Simulation summary

At the r2SCAN level, Al4Sr (#139) shows a formation energy per atom of -0.27 eV atom⁻¹.

According to LAK, AlB2N2P (#156) ((0001)-plane biaxial strain: +1.5%) has a strain energy of 5.835 meV/atom and a mean in-plane stress (negative in compression) of 6.769 GPa.

According to PET-OMat-S (machine-learned potential), ordered Ta0.5Nb0.5Al (#225) has a lowest optical phonon frequency at Γ (imaginary shown as negative) of 64.28 cm⁻¹.

At the r2SCAN+D3(BJ) level, rock-salt potassium iodide shows a computed Eg of 4.66 eV. Experimentally, it has a band gap of 6.2 eV (B1 (NaCl-type)).

According to PET-OMAD-S (machine-learned potential), NaCl-type rubidium bromide (under 4.5 GPa) has a VRH shear modulus G of 8.43 GPa, an E_VRH of 23.41 GPa, a c11 of 87.06 GPa, a c12 of 8.80 GPa, a c44 of 0.54 GPa and a ν_VRH of 0.388. Experimentally, RbBr (Fm-3m) has a C44 of 4.08 GPa (at 4.2 K, on a single crystal). Experimentally, RbBr (NaCl structure, Fm-3m) at ambient pressure has a Young's modulus of 16.71 GPa (polycrystal, 298 K, Voigt-Reuss-Hill average of single-crystal constants, from single-crystal elastic constants) and a C11 of 31.6 GPa (298 K, adiabatic). Experimentally, RbBr (NaCl type, Fm-3m) at ambient pressure has a C12 of 4.8 GPa (single crystal, 298 K). Experimentally, RbBr (rock salt, Fm-3m) at ambient pressure has a shear modulus of 6.35 GPa (single crystal, 300 K, Hill average of measured single-crystal constants, ultrasonic pulse) and a Poisson's ratio of 0.297 (single crystal, 300 K, Hill average of measured single-crystal constants, ultrasonic pulse).

At the r2SCAN level, GaGeHPb (#156) shows a density of 7.572 g cm⁻³, a mean NN distance of 2.106 angstrom, a lattice parameter along the a axis of 4.179 angstrom and a mean distance between the lead site and the 3 closest atoms of 2.520 angstrom.

At the LDA level, SrMgO2 (P4/mmm) shows a mean atomic volume of 13.4 Å^3/atom.

According to MACE-MPA-0 (machine-learned potential), BaGaHSn (#156) has a lowest optical phonon frequency at Γ (imaginary shown as negative) of 86.70 cm⁻¹.

At the PBEsol level, rock-salt tantalum carbide (#225) ((001) in-plane biaxial strain of +1%, no out-of-plane cell relaxation) (remark: without LO-TO splitting) shows a highest phonon wavenumber at q = 0 (without LO–TO splitting) of 564 cm⁻¹.

At the PBEsol level, NbW2 (I4/mmm) shows a mean atomic volume of 16.2 Å^3/atom.

At the AM05 level, body-centered cubic vanadium shows a density of states within about 0.4 eV of the Fermi energy of 1.569 states/eV per atom.

According to PET-OMat-S (machine-learned potential), YNiSb (F-43m) (+1.5% uniaxial strain along [001]) has a strain energy of 2.532 meV/atom and a uniaxial stress (tension positive) of 2.511 GPa.

At the revPBE level, Ga2Hg (#225) shows a density of states within about 0.2 eV of the Fermi energy of 0.367 states/eV per atom, a c11 of 38.20 GPa, a c12 of 35.17 GPa and a c44 of -2.75 GPa.

According to PET-OMAD-S (machine-learned potential), Cu2GeLi (#225) has a compression modulus of 98 GPa.

According to r2SCAN, ordered Ta0.5Nb0.5C (#123) has a formation energy per atom of -0.72 eV atom⁻¹.

According to r2SCAN, As2Ga2InSb (#119) has a formation energy per atom of -0.33 eV atom⁻¹.